Computed values

1. monoclinic NiCo5 (space group P2/m), +1.5% biaxial strain parallel to (001): GGA-PBEsol net magnetic moment 1.5 μB per atom
2. orthorhombic SnHfO4 (space group Pmmn): MACE-MPA-0 (machine-learned potential) formation energy -2.7 eV per atom
3. Ag3PS4 (space group I-42m): BLYP+D3(BJ) mean electron effective mass 0.21 electron masses
4. zinc-blende SnC: GGA-PBEsol volume 16 Å³ per atom
5. B1 TaC: GGA-PBE density of states within about 0.2 eV of the Fermi level 0.321 states/eV per atom, mean Fermi velocity 9.453 10⁵ m/s
6. tetragonal ordered Mg0.5Zn0.5O (space group P-4m2): GGA-PBEsol calculated band gap 1.8 eV [experiment: Mg0.5Zn0.5O (alloy): band gap = 4.5 eV (film)]
7. tetragonal ordered Mg0.5Cd0.25Zn0.25O (space group P4mm), +1.6% strain along the [110] axis, no transverse cell relaxation: LDA calculated smallest direct gap 2.026 eV
8. orthorhombic GeSe2 (space group Fdd2), +2.25% biaxial strain in (001), no Poisson relaxation: SevenNet-0 (machine-learned potential) (remark: doubtful: it relaxed to a cell whose proportions differ from the given one's by over 8%) energy relative to the unstrained cell 2.319 meV/atom, mean in-plane stress, positive in tension 0.448 GPa
9. monoclinic Cu2Ag3Cl5 (space group C2/m), -2% biaxial strain parallel to (010): SevenNet-l3i5 (machine-learned potential) volume 24 Å³ per atom
10. rhombohedral ordered Ba0.5Sr0.5TiO3 (space group R3m), -0.75% biaxial strain parallel to (0001): PW91 calculated band gap 2.1 eV [experiment: Ba0.5Sr0.5TiO3 (alloy, Pm-3m): optical gap = 3.2 eV (film, spin-coated at 8000 rpm on Si(100), annealed 850 C, reflectance Tauc plot)]
11. LiInTe2 (space group R-3m): SevenNet-l3i5 (machine-learned potential) volume 28 Å³ per atom
12. monoclinic Al8C3Ge3 (space group C2/m): GGA-PBEsol formation energy 0.2 eV per atom
13. tetragonal CoSrSeO2 (space group P4/mmm), with the lattice vectors of SrCoSO2: GGA-PBE mean distance to the nearest neighbour 2.212 Å, mean distance from the Se site to its 2 nearest neighbours 2.354 Å
14. SnGe6Pb (space group Pm), -1% biaxial strain in the (100) plane: GGA-PBE energy relative to the unstrained cell 2.158 meV/atom, mean in-plane stress, positive in tension -1.105 GPa
15. monoclinic ordered Hf0.25Ti0.75Si (space group Pm), +2% biaxial strain in (001), no Poisson relaxation: GGA-PBEsol density of states within about 0.2 eV of the Fermi level 0.304 states/eV per atom, energy relative to the unstrained cell 13.63 meV/atom, mean in-plane stress, positive in tension 6.928 GPa
16. hexagonal ordered Si0.5Sn0.5 (space group P6_3mc): LDA volume 26 Å³ per atom
17. monoclinic ordered Hf0.2Zr0.6Ti0.2N (space group Cm), uniaxially strained by -1.2% along [001]: GGA-PBEsol density of states within about 0.2 eV of the Fermi level 0.358 states/eV per atom, energy relative to the unstrained cell 1.711 meV/atom, uniaxial stress, positive in tension -3.960 GPa
18. orthorhombic CoPtFeMn (space group Pmmm), -0.5% biaxial strain parallel to (100): GGA-PBEsol lattice constant a 3.635 Å, lattice constant b 3.642 Å, lattice constant c 7.215 Å, density 12.68 g/cm³, mean distance to the nearest neighbour 2.561 Å, shortest distance from Mn to its first shell of neighbours 2.561 Å
19. trigonal B6AsSb5 (space group P3m1): TPSS volume 18 Å³ per atom
20. orthorhombic PbAg2GeTe4 (space group Ama2), -2.4% biaxial strain parallel to (001): r²SCAN mean electron effective mass 0.92 electron masses
21. trigonal ordered Sn1.5Ge0.5C (space group P3m1): r²SCAN density of states within about 0.4 eV of the Fermi level 0.187 states/eV per atom
22. rutile SnO2 (space group P42/mnm), +3% uniaxial strain along [001]: GGA-PBE hole mass (harmonic mean over directions) 1.455 m_e, energy relative to the unstrained cell 9.363 meV/atom, uniaxial stress, positive in tension 7.938 GPa
23. NbW2Mo (space group C2/m), C2/m order with 67% unlike pairs: revPBE (remark: doubtful: it includes the strain energy of another functional's geometry) energy relative to the P2/m order -1.067 meV/atom
24. hexagonal CoSe (space group P6_3/mmc), uniaxially strained by -2.4% along [0001]: GGA-PBEsol volume 14 Å³ per atom [experiment: unstrained CoSe (P63/mmc): volume = 15.12 Å³/atom (diffraction)]
25. trigonal HgCd2Te3 (space group P3m1): r²SCAN volume 35 Å³ per atom
26. monoclinic NbVSe4 (space group P2_1/c): r²SCAN (remark: doubtful) largest spin moment on one atom 1.826 μB
27. monoclinic ordered In0.25Sc0.375Al0.375N (space group Pm): PET-OMat-S (machine-learned potential) shear modulus (Hill average) 61.10 GPa, Young's modulus (Hill average) 160.6 GPa, Poisson's ratio (Hill average) 0.314, longitudinal speed of sound in a polycrystal 7.190 km/s, transverse speed of sound in a polycrystal 3.742 km/s, elastic Debye temperature 526.7 K
28. orthorhombic ordered Ta0.5Nb0.5O2 (space group Cmmm), external pressure of 12 GPa: SevenNet-0 (machine-learned potential) volume 12 Å³ per atom
29. Ir: GGA-PBE bulk modulus 350 GPa [experiment: bulk modulus = 370.37 GPa (cubic, 298 K)]
30. tetragonal ordered Ba0.5Ca0.5TiO3 (space group P4/mmm): r²SCAN mean electron effective mass 0.62 electron masses
31. hexagonal InAu2 (space group P6_3/mmc): MS2 density of states within about 0.2 eV of the Fermi level 0.238 states/eV per atom
32. tetragonal GeBi2Te4 (space group I-4m2): GGA-PBEsol volume 32 Å³ per atom [experiment: GeBi2Te4 (R-3m): volume = 29.61 Å³/atom (diffraction)]